Simulation summary

compound & space group & system & functional & remark & result & experiment \\
\hline
Gd$_2$S$_2$Te & I4/mmm & - & PBEsol+SOC & - & magnetic moment 2.8 μB/atom & - \\
CrAs3Se6S2 & C2/m & - & rev-vdW-DF2 & - & near-Fermi-level density of states (DOS, window half-width ≈ 0.4 eV) 0.446 states/eV per atom; spin polarization ratio near the Fermi energy 3.74 %; largest local spin magnetic moment μ$_{spin}$ 2.036 Bohr magnetons & - \\
FeRu$_3$Al$_{12}$ & Amm2 & -1.5% biaxial strain in the (001) plane & DFT-PBEsol & - & atomic volume 16 Å³ per atom & - \\
TiSn$_2$S$_6$ & P-31m & on the lattice of HfSn2S6 & r2SCAN+rVV10 & - & mean nearest-neighbour (NN) spacing 2.506 Å; mean bond length between the Ti site and its 6 nearest neighbours 2.486 Å & - \\
WMo$_2$TiSe$_8$ & P3m1 & +2.4% uniaxial strain along [11-20] & DFT-r2SCAN & - & near-Fermi-level density of states (DOS, window half-width ≈ 0.4 eV) 0.148 states/eV per atom & - \\
PCl$_2$ & P-1 & - & vdW-DF-C09 & - & effective mass of electrons 1.15 m_e & - \\
GaAl$_3$BP$_5$ & R3m & -0.5% biaxial strain in the (10-10) plane & DFT-r2SCAN & - & length of lattice vector c 46.06 Å; mass density 2.821 g/cm³; mean nearest-neighbour (NN) spacing 2.240 Å; minimum first-shell coordination distance d$_{min}$ of B 1.966 Å; d$_{max}$ from B to its first coordination shell 1.966 Å; strain along the (10-10) plane normal 0.333 % & - \\
CuHSe & Ama2 & - & optB88-vdW & - & ΔE$_f$ 0.0 eV atom⁻¹ & - \\
MnCr$_2$SiSe$_6$ & R3 & - & TM & doubtful: it includes the strain energy of another functional's geometry & ΔE$_f$ -0.4 eV atom⁻¹ & - \\
ordered Si$_{0.5}$Ge$_{0.5}$O$_2$ & I-4 & - & DFT-r2SCAN & doubtful: two programs disagree under PBEsol & Hill-averaged Poisson ratio 0.148 & - \\
Ba$_2$Lu$_2$O$_5$ & Ima2 & - & PBEsol+D3(BJ) & - & effective mass of electrons 0.45 m_e & - \\
La$_2$LiAuIn$_4$ & Amm2 & - & DFT-r2SCAN & - & ΔE$_f$ -0.6 eV atom⁻¹ & - \\
CB$_4$Cl$_6$O & R3m & - & HSE06+BSE & - & exciton binding energy (lowest direct state) 2.360 eV; photon energy of the first optically allowed exciton resonance 3.614 eV; refractive index at 589 nm including excitonic effects 1.877 & - \\
C20H14N4 & P-1 & at 3 GPa & r2SCAN+D3(BJ)-ATM & - & effective mass of electrons 1.68 m_e & - \\
Pt$_2$Cu$_4$Al & R3m & - & PET-OMat-S (machine-learned potential) & - & lowest zone-centre optic mode frequency (negative when imaginary) 32.17 1/cm & - \\
Y$_2$Co$_2$O$_5$ & P4$_2$/m & - & DFT-r2SCAN & - & ΔE$_f$ -2.6 eV atom⁻¹ & - \\
SnSSe & Pccm & - & HSE06+D3(BJ) & doubtful: it includes the strain energy of another functional's geometry & energy measured from that of the Ima2 ordering with an unlike-pair fraction of 71% 0.017 meV/atom & - \\
Ca$_2$Rh & Fm-3m & - & DFT-PBEsol & - & ΔE$_f$ -0.2 eV atom⁻¹ & - \\
tin(II) bromide & Pnma & - & r2SCAN+rVV10 & - & a 8.567 Å; unit cell dimension b 4.188 Å; length of lattice vector c 10.45 Å; mass density 4.936 g/cm³; mean nearest-neighbour (NN) spacing 2.813 Å; minimum first-shell coordination distance d$_{min}$ of Sn 2.782 Å & a = 8.394, b = 4.237, c = 10.525 Å (X-ray powder diffraction, on the paper's own axes), density 4.92 g/cm³ \\
Li2TlGaSe4 & Aem2 & - & DFT-PBEsol & - & ΔE$_f$ -0.7 eV atom⁻¹ & - \\
HfGeN$_2$O & Cc & -1.5% biaxial strain in the (001) plane, other dimensions held & DFT-HSE06 & - & calculated band-gap energy 4.9 eV & - \\
TlInCdGeSe4 & I222 & - & DFT-r2SCAN & - & a 6.745 Å; unit cell dimension b 8.044 Å; length of lattice vector c 8.132 Å; mass density 6.173 g/cm³; mean nearest-neighbour (NN) spacing 2.664 Å & - \\
W2CoPd4Cu & P4/mmm & - & DFT-PBEsol & - & ΔE$_f$ 0.2 eV atom⁻¹ & - \\
C10H10F4N2Pt & C2/m & - & HSE06+D3(BJ) & - & calculated band-gap energy 1.7 eV & - \\
scandium phosphide & P6$_3$/mmc & - & DFT-HSE06 & - & near-Fermi-level density of states (DOS, window half-width ≈ 0.2 eV) 0.072 states/eV per atom & - \\
Sc$_4$SnSe$_3$ & Cmmm & - & PET-OMat-S (machine-learned potential) & - & ΔE$_f$ -1.3 eV atom⁻¹ & - \\
N & Cmcm & - & GW (G0W0 from HSE06) & - & calculated band-gap energy 14.2 eV & N2 (Pa-3): optical gap 8.5 eV (film, 6 K, VUV absorption) \\
benzene & Pbca & +1.5% biaxial strain in the (010) plane & HSE06+D3(BJ) & doubtful: the cell isn't fully relaxed & effective mass of electrons 1.72 m_e & - \\
ZrTi$_2$Pt$_3$Si$_3$ & P3m1 & -2% biaxial strain in the (0001) plane & PET-OMat-S+D3(BJ) (machine-learned potential) & - & energy difference ΔE with respect to the unstrained lattice 13.52 meV/atom; mean in-plane normal stress in the tension-positive convention -6.337 GPa & - \\
MnCoZn$_2$ & I4/mmm & at 3 GPa & DFT-PBEsol & - & atomic volume 12 Å³ per atom & - \\
VPt$_2$SSe$_5$ & P3m1 & no spin & r2SCAN+rVV10 & doubtful: it includes the strain energy of another functional's geometry & total energy referenced to the ferromagnetically initialised calculation 413.3 meV per V atom & - \\
MnRh$_5$Co$_2$ & I4/mmm & - & DFT-r2SCAN & - & magnetic moment 1.3 μB/atom & - \\